Calculated properties

In$_{2}$CdSe$_{4}$ (Fd-3m, cubic), keeping the CdIn$_{2}$S$_{4}$ lattice
functional: DFT-LDA
calculated band-gap energy: 0.97 eV
experimental value: unstrained In2CdSe4 (P-42m): band gap = 1.55 eV (photocurrent spectral response in a photoelectrochemical cell)

NbLi$_{5}$O$_{5}$ (C2/m, monoclinic)
functional: SevenNet-0 (machine-learned potential)
formation enthalpy: -2.25 eV per atom